rhombohedral GeSi (R3m)
functional: GFN1-xTB (tight binding)
cell volume per atom: 23.1 Å³/atom

cubic GeScTl (F-43m)
functional: PBE
cell volume per atom: 26.2 Å³/atom

tetragonal Hf2O10Zr3 (I4/mmm)
functional: MACE-MPA-0 (machine-learned potential)
cell volume per atom: 11.2 Å³/atom

ReO3-type AlF3, -2% biaxial strain in the (001) plane
functional: r2SCAN
cell volume per atom: 11.2 Å³/atom
experiment: unstrained AlF3 (R-3c): volume = 10.90 Å³/atom (diffraction)